First-principles data

1. W₂NbTaS₄Se₄ in P6̄m2, #187, -1.6% biaxial strain in the (0001) plane: PBE+D3(BJ) V/N 18.7 Å³ per atom
2. Cd₃SeTe₂ in P3̄m1, #164: PBE V/N 27.2 Å³ per atom
3. ZrVWC2 in R3m: PET-OMat-S (machine-learned potential) V/N 12.3 Å³ per atom
4. AlTi₄SiC₂ in Pm, #6, at 20 GPa: SevenNet-0 (machine-learned potential) V/N 11.8 Å³ per atom
5. palladium diantimonide in Pa3̄, #205: MACE-MPA-0 (machine-learned potential) V/N 23.6 Å³ per atom [expt.: volume 22.45 Å³/atom (diffraction)]
6. Co₂LaAs₂ in I4/mmm, #139: PBEsol V/N 16.7 Å³ per atom [expt.: volume 17.21 Å³/atom (298 K, diffraction)]
7. potassium aurate(III) in Cmcm, #63, -1% uniaxial strain along [001]: MACE-MPA-0 (machine-learned potential) V/N 20.9 Å³ per atom [expt.: unstrained KAuO2 (Pmmm): volume 15.75 Å³/atom (diffraction)]
8. Cd₃Li in Pm3̄m, #221: PBEsol V/N 19.3 Å³ per atom
9. InScY₂N₄ in R3̄m, #166: PBE V/N 13.5 Å³ per atom
10. lanthanum diiodide in I4/mmm, #139: r2SCAN+D3(BJ) V/N 36.3 Å³ per atom [expt.: volume 35.81 Å³/atom (diffraction)]
11. CrNbN2 in P-6m2, spins alternating (10-11) planes: PBEsol V/N 9.4 Å³ per atom
12. GaY₂P₃ in P6̄m2, #187: PBEsol V/N 20.6 Å³ per atom